DFT results

marcasite-type RuAs2 (Pnnm), (100) face, 8.1 Å slab | PBEsol | computed band gap 0.00 eV; vs measured: bulk RuAs2 (Pnnm): optical gap = 0.8 eV (300 K, direct, approximate)
2H-AlP, (10-10) face, 10.1 Å slab | HSE06 (remark: doubtful: the step to a band edge, which was taken from another method's bands, may not hold here) | computed band gap 2.57 eV; vs measured: bulk AlP (phase not stated): band gap = 2.45 eV (approximate)
PtS2 (P-3m1), sheet, 4 layers | LDA | computed band gap 0.24 eV; vs measured: PtS2 (1T layered, P-3m1): band gap = 1.03 eV (few layers, film, 3.8 nm, 77 K, STS)
ordered Hf0.25Zr0.75O2 (C222) | HSE06 | computed band gap 5.69 eV
Li2Cs2SiO4 (P-1) | PBE | computed band gap 3.80 eV
α-As, free-standing 2D crystal, 2 monolayers | HSE06 | computed band gap 0.55 eV; vs measured: bulk As (grey amorphous): band gap = 1.2 eV (300 K)
AlLu3O6 (R-3) | HSE06@PBE | computed band gap 6.42 eV
ordered In0.4Al0.6P (Imm2), (100) face, 6.0 Å slab | PBE | computed band gap 0.59 eV
MnCrTe2 (P-3m1), (10-10) face, 7.1 Å slab | PBE | computed band gap 0.00 eV
Ca4CTeI2 (C2/m) | PBEsol | computed band gap 0.98 eV
YSeH (P-6m2), (11-20) face, 9.5 Å slab | HSE06@PBE | computed band gap 2.52 eV
InGaPAs (I212121) | HSE06@PBE | computed band gap 1.17 eV
CuPt-ordered GaP0.5As0.5 (R3m) | PBE | computed band gap 0.70 eV; vs measured: GaP0.5As0.5 (alloy, F-43m): band gap = 2.05 eV
ordered GaTe0.5Se0.5 (P-3m1), free-standing 2D crystal, 2 monolayers | PBE0@PBE | computed band gap 2.36 eV; vs measured: GaTe0.5Se0.5 (alloy, monoclinic, C2/m): band gap = 1.8 eV (nanostructure, photoluminescence)
NiSi, (010) film, about 10 Å thick, with Co for the outermost Ni | PBEsol | computed band gap 0.00 eV
marcasite-type FeSe2 (Pnnm), (100) surface, 7.1 Å film | r2SCAN (remark: doubtful) | computed band gap 0.00 eV; vs measured: bulk FeSe2 (Pnnm): band gap = 0.9 eV